## AcOI in P4/nmm
r2SCAN+rVV10 results
volume: 28 Å³ per atom

## CuBTe2 in I-42d
HSE06 results
calculated least direct gap: 1.89 eV
density: 6.32 g/cm³
energy above competing phases: 108 meV/atom

## NiRhBi6 in C2/m
r2SCAN results
net magnetic moment: 0.0 μB per atom

## (Li, Ag)-codoped CuGaSe2 (10^16 and 10^20.7 cm⁻³, respectively) annealed at 400 °C following growth at 600 °C with anion share 1, copper share 0.8 and a hydrogen partial pressure of 10^−2 bar
VASP (PBEsol) results
log10 of the holes per cm³: 20.93
acceptor level: 0.0408 eV
log10 of the compensating charge per cm³: 19.26

## KLiAu2O4 in Pmmm
HSE06+D3 results
calculated least direct gap: 3.52 eV
density: 7.21 g/cm³
energy above competing phases: 122 meV/atom

## CaMgSi in I4/mmm, (001) surface
r2SCAN results
work function: 2.7 eV

## KBa2NbO5 in I4/mcm
r2SCAN results
calculated band gap: 2.5 eV

## Pd(NO3)2 in P2_1/c, H in an interstitial position (H_i)
r2SCAN+rVV10, against HSE06's band edges results
defect's deepest level, from the nearer band edge: 1.61 eV
interstitial hydrogen's donor level below the conduction-band bottom: 1.93 eV
defect's acceptor level, above the valence-band top: 2.88 eV

## face-centered cubic La, NM calculation
r2SCAN results
volume: 37 Å³ per atom
measured: La (Fm-3m): volume 37.13 Å³/atom (diffraction)

## aluminum-doped 4H-SiC with a doping concentration of 10^17.8 cm⁻³, annealed at 1200 °C after growth at 1500 °C, an anion share of 0.9 and a hydrogen pressure of 10^−1 bar
HSE06 defect energies in mass action results
remark: hydrogen from H2 or its compound with the anion, whichever gives it the lower chemical potential
log10 of the holes per cm³: 16.91
supersaturation: -0.982 eV

## (110)-oriented Na2Au surface in I4/mcm
RPBE results
barrier to splitting gaseous NH3 in RPBE: 0.91 eV
barrier to splitting adsorbed NH3 in RPBE: 1.31 eV
transition-state energy for splitting NH3 in RPBE: 0.91 eV
adsorption energy of whole NH3 in RPBE: -0.40 eV
energy of NH3's fragments side by side in RPBE: 0.28 eV

## TiVRe2 in Fm-3m, (211) surface
r2SCAN+rVV10 results
surface energy: 3.8 J/m²

## CeRh2Si2 in I4/mmm
PBE results
density: 7.88 g/cm³
energy above competing phases: -62 meV/atom
cohesive energy: 6.05 eV/atom
states at Fermi level: 1.08 per eV per atom

## Ga-doped Ge (10^20.1 cm⁻³) grown at 650 °C
VASP (PBEsol) results
log10 of the holes per cm³: 20.10
acceptor level: 0.00790 eV
supersaturation: -0.497 eV

## PtInSi in R-3m
r2SCAN results
density: 9.97 g/cm³
cohesive energy: 4.75 eV/atom
states at Fermi level: 0.30 per eV per atom

## SrCu2Si2 in I4/mmm
r2SCAN results
volume: 17 Å³ per atom
measured: volume 17.64 Å³/atom (diffraction)

## HO–Si–O–Si(O)–OCH3 surface dimer under −1% strain
Quantum ESPRESSO (PBE, equivalent core) results
Si 2p shift of the left atom: 1.91 eV
Si 2p shift of the right atom: 2.34 eV

## As, H and P on +0.7%-strained Si(111) at one-third monolayer each
HSE06 results
ionisation potential: 5.48 eV
electron affinity: 4.40 eV

## Li2MgGeO4 in Pnma
r2SCAN results
volume: 11 Å³ per atom

## (0001)-oriented Li2PdCl6 surface in P-31m
band alignment in G0W0 (on r2SCAN's bands) results
ionisation energy by G0W0: 9.39 eV
electron affinity by G0W0: 5.58 eV

## K4MgCl6 in R-3c
r2SCAN+rVV10 results
density: 2.19 g/cm³
energy above competing phases: -6 meV/atom
cohesive energy: 3.51 eV/atom

## TiFeSb in F-43m, double counting: fixed, kelvin: 600
PBEsol+DMFT at 600 K with a fixed double counting, paramagnetic results
paramagnet's gap by DMFT: 0.0 eV
mass enhancement by DMFT: 2.0
electronic heat capacity coefficient γ by DMFT, per formula unit: 39.0 mJ/(mol K²)
paramagnet's largest lasting local moment along one axis by DMFT: 1.0 μB
largest instantaneous local moment along one axis by DMFT: 1.88 μB

## Sr3EuRhO6 in R-3c
the free ion's multiplets results
free f ion's effective moment at 300 K: 3.1 μB

## B2 ScPd
PBE results
net magnetic moment: 0.0 μB per atom